Simulation summary

We ran HISS on MoP2 (space group Cmc21) (at 3 GPa) and found that its V/N is 14.1 Å³/atom. We ran PET-OMat-S (machine-learned potential) on monoclinic ZrTi6C2N5 (space group Cm) ([010] axis strained uniaxially by -3%) and found that its V/N is 10.0 Å³/atom. When Au4Li4Ge (space group I4/mmm) is calculated with MACE-MPA-0 (machine-learned potential), the V/N is 17.1 Å³/atom. We ran SevenNet-l3i5 (machine-learned potential) on rhombohedral Sc3GaO6 (space group R3) and found that its V/N is 11.5 Å³/atom. When triclinic Sc2Si4O11 (space group P-1) is calculated with r²SCAN+rVV10, the V/N is 14.2 Å³/atom. We ran r2SCAN on SrTaNO2 (space group Pmc21) and found that its V/N is 13.3 Å³/atom. We ran r2SCAN on Y4Co2Sn5 (space group C2/m) (-1% biaxial strain in the (010) plane) and found that its V/N is 22.9 Å³/atom. When cubic PdTe (space group Fm-3m) is calculated with PET-OMAD-S (machine-learned potential), the V/N is 21.0 Å³/atom. In experiments on PdTe (P63/mmc), the volume is 21.17 Å³/atom (diffraction). We ran PET-MAD-S 1.6 (machine-learned potential) on trigonal LaYSn2Sb2O12 (space group P31m) ((0001) in-plane biaxial strain of +1.5%) and found that its V/N is 14.0 Å³/atom. When orthorhombic LaFeO3 (space group Imma) is calculated with MACE-MPA-0 (machine-learned potential), the V/N is 12.6 Å³/atom. Experimentally, LaFeO3 (Pnma) has a volume of 12.10 Å³/atom (50 K, diffraction). We ran r2SCAN on tetragonal Ba2CaRuSe6 (space group I4/m) ((001) in-plane biaxial strain of -1.2%) and found that its V/N is 27.2 Å³/atom. We ran GFN1-xTB (tight binding) on rhombohedral Al5P2As2Sb (space group R3m) and found that its V/N is 22.1 Å³/atom.